| Crystal | Symmetry | System | Method | Remark | Result | expt. |
|---|---|---|---|---|---|---|
| cubic strontium titanate | - | ε_[110] = -1%, uniaxial | PET-MAD-S 1.6 (machine-learned potential) | without LO-TO splitting | highest Γ-point phonon frequency 535 cm⁻¹ | unstrained SrTiO3 (cubic perovskite, Pm-3m): highest zone-centre phonon = 544 cm⁻¹ (single crystal, 300 K, infrared ellipsometry) |
| simple cubic tin | - | - | DFT-LDA | - | DOS near E_F (about ±0.4 eV) 0.529 states/eV per atom; maximum phonon frequency at Γ (simulation cell) 111.1 cm⁻¹ | - |
| chalcopyrite copper aluminum diselenide | No. 122 | - | GGA-PBE | - | mass density 4.616 g/cc; mean NN distance 2.436 angstrom; unit-cell edge length a 5.658 angstrom; unit cell dimension c 11.17 angstrom; average Al-site bond length (4 nearest neighbors) 2.432 angstrom | density = 4.7 g/cm³ (chalcopyrite), a = 5.61 Å (298 K) |
| HfZrNbSe6 | P3m1 | - | r2SCAN+rVV10 | - | DOS near E_F (about ±0.2 eV) 0.304 states/eV per atom | - |
| rhombohedral CsKH6SnO6 | No. 146 | - | r2SCAN meta-GGA | - | calculated electronic band gap 4.29 eV | - |
| cubic Mg2AlTaO6 | No. 225 | - | PBE0@PBE | - | calculated direct band gap 3.881 eV | - |
| L12 HfRh3 | - | - | PET-OMat-S (machine-learned potential) | - | V/N 15.3 Å^3/atom | volume = 14.96 Å³/atom (diffraction) |
| hexagonal WVS4 | No. 187 | - | HSE06 hybrid DFT | - | magnetic moment per atom 0.17 Bohr magnetons per atom | - |